Calculated properties

| Compound | Symmetry | Case | Method | Remark | Result | observed |
|---|---|---|---|---|---|---|
| HfNb₂ | Cmmm, #65 | - | r²SCAN | - | lowest optical phonon at the zone centre (negative if imaginary) 77.57 cm⁻¹ | - |
| AuBa₂Bi | Fm3̄m, #225 | - | PET-OMat-S (machine-learned potential) | - | lowest optical phonon at the zone centre (negative if imaginary) 29.59 cm⁻¹ | - |
| Pb₂SSe₂Sn | I4mm, #107 | - | GGA-PBEsol | - | elastic constant C44 16.41 GPa; Poisson's ratio (Hill average) 0.271; longitudinal speed of sound in a polycrystal 3.568 km/s; transverse speed of sound in a polycrystal 2.001 km/s; elastic Debye temperature 221.5 K | - |
| Hg₆MgSe₅Te₂ | R3m, #160 | -2.4% biaxial strain in (0001), no Poisson relaxation | PET-OMAD-S+D3(BJ) (machine-learned potential) | - | energy relative to the unstrained cell 12.42 meV/atom; mean in-plane stress, positive in tension -3.011 GPa | - |
| Nb₂PtSi₂ | Immm, #71 | - | HSE | - | energy of formation -0.86 eV/atom | - |
| pyrite-type MgSe₂ | Pa3̄, #205 | - | r²SCAN | - | volume 22.5 Å³/atom | - |
| ordered InP₀.₇₅Sb₀.₂₅ | R3m, #160 | - | rev-vdW-DF2 | without LO-TO splitting | top optical phonon 304 cm-1 | - |
| TeSe3O | P1 | - | r²SCAN+D3(BJ)-ATM | - | hole mass (harmonic mean over directions) 1.107 m_e | - |
| HfS₂ | Fd3̄m, #227 | - | HSE | - | computed band gap 1.40 eV | HfS2 (P-3m1): band gap = 1.96 eV (n-type) |
| TaNO | C2/m | +2.4% biaxial strain in the (100) plane | HSE | - | computed band gap 2.97 eV | unstrained TaNO (C2/m): optical gap = 2.15 eV (roughly, at an unstated temperature) |
| Ca₂O₃Sr | P3̄m1, #164 | at 4 gigapascals | r²SCAN | - | volume 14.5 Å³/atom | - |
| Cl₆Na₂PbSr | R3, #146 | - | GGA-PBEsol | - | mean electron mass 1.27 m_e | - |